With PBEsol, we obtain for PtNiSi2 in #26 (remark: doubtful: it includes the strain energy of another functional's geometry) a ΔHf of -0.64 eV atom⁻¹.
With PBEsol, we obtain for In2AlSb3 in #6 a calculated band gap of 0.17 eV.
With MACE-MPA-0+D3(BJ) (machine-learned potential), we obtain for a neutral Se-on-In antisite (SeIn) (site 2 of 2) in epsilon-indium monoselenide (32-atom supercell at +2% equibiaxial strain parallel to (0001), Se-rich growth conditions) an energy of formation of 0.89 eV.
Calculations on a (110) slab of PbGe in #216 (6.8 Å thick) with WC (remark: doubtful: it includes the strain energy of another functional's geometry) yield a γ_surf of 0.55 J/m2.
Calculations on a neutral Zn monovacancy (VZn) (site 6 of 7) in zinc sulfide in #8 (simulation box of 42 atoms) with r²SCAN (remark: doubtful: the moment doesn't fit the electron count, so bands are partly filled on this k-mesh) yield a net spin magnetization integrated over the cell of 0.867 μB and a maximum site-projected spin moment of 0.103 μB.
With PBEsol, we obtain for a (100) slab of InScO3 in #12 (11.5 Å thick) a valence band maximum below the vacuum level of 6.19 eV.
Calculations on MoPO5 in #85 with PBEsol yield a calculated largest energy gap near the Fermi level of 2.189 eV and a calculated E_gap (HOMO-LUMO) of 0.557 eV.
Calculations on a (110) slab of cubic aluminum nitride in #216 (9.3 Å thick) with PBE+D3(BJ) (remark: doubtful: it includes the strain energy of another functional's geometry) yield a γ_surf of 2.63 J/m2.
Calculations on Mo4S5Se3 in P3m1 with r2SCAN+D3(BJ) yield a lattice parameter a of 3.216 Å and a cell parameter along the c axis of 25.20 Å.
Calculations on an ultrathin sheet of berndtite (tin disulfide) in #164 (3-layer slab) with LDA (VWN) (remark: doubtful: it includes the strain energy of another functional's geometry) yield a cleaving energy of 0.18 J/m2.
With PBE, we obtain for a (100) slab of RuNi2Si6 in #139 (7.8 Å thick) a work function Φ of 4.76 eV.
Calculations on hexagonal yttrium oxide in #164 with PBE yield a ΔHf of -3.51 eV atom⁻¹. In the lab, Y2O3 (cubic, Ia-3) shows a formation enthalpy of -455.4 kcal/mol, or -3.95 eV/atom (298 K).
Calculations on As substituting for Se (site 2 of 2) in 3R-MoSe2 in R3m (1 in 24) with PET-MAD-S 1.6+D3(BJ) (machine-learned potential) yield a ΔE_sub of 0.98 eV.
With PET-OMAD-S+D3(BJ) (machine-learned potential), we obtain for La3YGe2I4 in #6 a volume of 32.6 Å^3/atom.
Calculations on the (11-20) surface of InGaPAs in R3m (8.3 Å film) with revPBE yield a valence band maximum below the vacuum level of 5.07 eV.
Calculations on a sheet of alpha-SnO in P4/nmm (2 layers) with optB88-vdW yield a valence band maximum below the vacuum level of 4.60 eV. As measured, SnO (P4/nmm) has an ionisation energy of 4.65 eV (film, p-type, measured in air, photoelectron spectroscopy in air).
With BLYP, we obtain for SnGe2SiO8 in #6 an effective mass of electrons of 0.27 m0.
Calculations on a (0001) thin film of Re3Ni (t ≈ 9 Å, outermost Ni atoms replaced with Pd) with PBE yield a mean nearest-neighbour distance of 2.603 Å, a vertical height h between the lowest and highest atoms of 6.866 Å and a distance from a substituted site to the nearest host atom in the film of 2.713 Å.
With r²SCAN, we obtain for a (100) slab of ordered Ge0.5Si0.5O2 in #12 (13.1 Å thick) a calculated band gap of 1.14 eV.
With PBE, we obtain for MgZn2O3 in #5 a volume of 12.4 Å^3/atom.
With mBJ, we obtain for Mg substituting for In in Y2ScInN4 in I-4m2 (1 in 4) a calculated largest energy gap near the Fermi level of 1.677 eV and a calculated E_gap (HOMO-LUMO) of 0.000 eV.
Calculations on PtAu in #123 with PBEsol yield a mixing energy relative to Pt and Au in the Fm-3m structure of 79.97 meV/atom.
With PBE, we obtain for O-site N (NO) (site 1 of 2) in ordered Ga1.5Al0.5O3 in #146 (N doping level: 16.7%) a calculated largest energy gap near the Fermi level of 1.437 eV and a calculated E_gap (HOMO-LUMO) of 0.517 eV. Experiment gives Ga1.5Al0.5O3 (alloy, monoclinic beta, C2/m) a band gap of 5.15 eV (film, XPS energy loss onset).
Calculations on InGaTeSe in #46 with PBEsol yield an average distance d_avg from Te to the 2 nearest atoms of 2.650 Å.
With BLYP, we obtain for an ultrathin sheet of W3Se5S (remark: doubtful) a valence band maximum below the vacuum level of 4.84 eV.
With r²SCAN, we obtain for NiAs-type PtSn in P63/mmc a lattice parameter a of 4.141 Å and a cell parameter along the c axis of 5.482 Å. Experiment gives it a = 4.111, c = 5.446 Å (niggliite).
With PBE, we obtain for CsCl-type silver fluoride (remark: doubtful) a N(E) within ~0.4 eV of EF of 0.122 states/eV per atom.
With r²SCAN, we obtain for the (111) surface of vacancy-ordered double perovskite Rb2PdCl6 in Fm-3m (11.4 Å film) a valence band maximum below the vacuum level of 7.03 eV.
With PBEsol, we obtain for a (11-20) slab of ordered PbSe0.8Te0.2 in #166 (6.5 Å thick) a γ_surf of 0.56 J/m2.
With LDA, we obtain for GaB2As3 in #156 a calculated E_gap (HOMO-LUMO) of 0.140 eV.
With PBEsol, we obtain for a neutral Sn-on-Se antisite in a sheet of SnSe2 (under +1.5% of biaxial strain in its plane, 36-atom cell) (remark: doubtful) a valence band maximum below the vacuum level of 5.33 eV.
Calculations on a (110) slab of InGa2As3 in #36 (4.0 Å thick) with PBE+D3(BJ) yield a valence band maximum below the vacuum level of 5.45 eV.